CoPdB2 (Amm2, #38) by DFT-HSE06 => V/N 8.9 Å^3/atom
Sr6ZrSe8 (Fm-3m, #225) by DFT-PBEsol => V/N 30.6 Å^3/atom
GdB6 (gadolinium hexaboride) (Pm-3m, #221) by DFT-PBEsol => V/N 9.8 Å^3/atom [observed: volume = 9.93 Å³/atom (diffraction)]
Hf4ZnGaN2 (P-6m2) by LDA (VWN) => calculated band gap 0.00 eV
BaClBr (P4/nmm, #129), constrained to the SrClBr lattice by SCAN => calculated band gap 5.12 eV
Rb4SeTe (R-3m), -3.6% biaxial strain in the (11-20) plane, other dimensions held by GW (G0W0 from r2SCAN) => calculated direct band gap 3.584 eV
SrCoSi (P4/nmm) by DFT-PBEsol => intrinsic resistivity at 300 K 19.1 μΩ-cm
RbInGeBr6 (P312, #149) by LAK (remark: doubtful: it relaxed to a cell whose proportions differ from the given one's by over 8%) => E_f -1.26 eV atom⁻¹
Gd3CuAg2O6 (C2/m, #12) by DD-RSH-CAM => calculated band gap 4.40 eV
Ag2CuSiSSe3 (Cm, #8) by DFT-r2SCAN => E_f -0.31 eV atom⁻¹
CsCuCdSe2 (Cmme) by DFT-PBEsol => hole eff. mass (directional harmonic avg.) 0.992 m_e, Hill shear modulus 9.36 GPa, isotropic Young's modulus in the Voigt–Reuss–Hill (VRH) scheme 24.36 GPa, VRH Poisson's ratio 0.301, polycrystalline longitudinal elastic wave velocity vl 2.459 km/s
RuB2 (ruthenium diboride) (Pmmn, #59), -0.5% (010) biaxial strain by optB86b-vdW => electronic density of states near the Fermi level (within about 0.2 eV) 0.213 states/eV per atom, elastic strain energy 0.924 meV per atom, mean in-plane normal stress in the tension-positive convention -3.109 GPa
KLiS (P4/nmm, #129) by GLLB-SC => calculated direct band gap 6.487 eV
Pd3AgCu2 (P-3m1, #164), sheared by +3.6% between the [11-20] and [0001] axes by DFT-r2SCAN => calculated band gap 0.00 eV
LaNiO3 (R-3c) by DFT (LDA) => net magnetic moment μ 0.00 μB per atom
Cs2SCl4Br2 (I4/mmm, #139) by WC => Hill shear modulus 7.55 GPa, isotropic Young's modulus in the Voigt–Reuss–Hill (VRH) scheme 18.91 GPa, elastic modulus C11 25.25 GPa, elastic modulus C12 5.45 GPa, elastic modulus C13 8.78 GPa
SrNiSeO6 (P312, #149), under 4 GPa by DFT (LDA) => lowest optical phonon frequency at Γ (imaginary shown as negative) 142.7 cm^-1
La3Au3SbP2H3 (R3, #146) by vdW-DF2 => V/N 21.2 Å^3/atom
half-Heusler ZrNiGe by DFT-r2SCAN => hole eff. mass (directional harmonic avg.) 0.538 m_e
MgTiRhAl (F-43m, #216) by DD-r2SCANH => calculated band gap 1.04 eV
MoInO4 (Cmmm, #65) by DFT (LDA) => largest on-site spin moment 0.809 μ_B
Ga4Al2N3P3 (P3m1, #156) by DFT-PBEsol => elastic modulus C44 53.43 GPa, VRH Poisson's ratio 0.274, calculated Vickers hardness (empirical relation) 9.384 GPa, polycrystalline longitudinal elastic wave velocity vl 6.829 km/s, transverse elastic wave velocity in the polycrystal 3.812 km/s, θD from the mean sound velocity 510.8 K
LuAuSSe (R-3m) by DFT-r2SCAN => hole eff. mass (directional harmonic avg.) 0.937 m_e
LaCuBi2 (P4/nmm, #129) by DFT-r2SCAN (remark: without LO-TO splitting) => highest-frequency Γ mode without LO–TO splitting 139 cm^-1